Simulation summary

manganese disulfide (Pa3̄, #205)
functional: LAK
maximum local spin moment: 4.495 Bohr magnetons
lab value: MnS2 (pyrite, Pa-3): ordered moment 5 μB (for Mn)

Na₄FeO₃ (Cc, #9), +2% [001] uniaxial strain
functional: LDA+U
maximum local spin moment: 3.681 Bohr magnetons

NaCa₂Co₃O₆ (Fmmm, #69)
functional: r2SCAN
maximum local spin moment: 1.300 Bohr magnetons

CdMnTi₂O₆ (R3, #146)
functional: r2SCAN
maximum local spin moment: 4.470 Bohr magnetons

tolbachite (copper(II) chloride)
functional: r2SCAN
maximum local spin moment: 0.563 Bohr magnetons
lab value: ordered moment 0.5 μB (for Cu, at 2 K, by neutron diffraction, on a powder)

HgMnSe₂ (R3m, #160)
functional: WC
maximum local spin moment: 4.264 Bohr magnetons

La₂NiHfO₆ (P4/mmm, #123)
functional: PBE
remark: doubtful
maximum local spin moment: 0.553 Bohr magnetons

Mn3O4F2 (Pnnm)
functional: r2SCAN
maximum local spin moment: 3.830 Bohr magnetons

Co₂BO₃F (Pnma, #62)
functional: r2SCAN
maximum local spin moment: 2.730 Bohr magnetons

LiFeZrO4 (Imma)
functional: PBE+U
maximum local spin moment: 4.270 Bohr magnetons

Co2Al3Sn (Fd-3m)
functional: PBE
maximum local spin moment: 0.000 Bohr magnetons

MgCr₂Se₄ (Fd3̄m, #227), 5 GPa
functional: HSE06
maximum local spin moment: 3.191 Bohr magnetons

gamma′-TiCo₃, 8 GPa
functional: PBEsol
remark: doubtful
maximum local spin moment: 0.169 Bohr magnetons

RbMnTa₂O₇ (Pmc2₁, #26)
functional: PBE+U
maximum local spin moment: 4.080 Bohr magnetons

Ag2CoMnF7 (Imma)
functional: r2SCAN
maximum local spin moment: 3.830 Bohr magnetons

CdMnZnS₃ (Imm2, #44), (001) biaxial strain, ε = +0.75%
functional: PBE+U
maximum local spin moment: 4.474 Bohr magnetons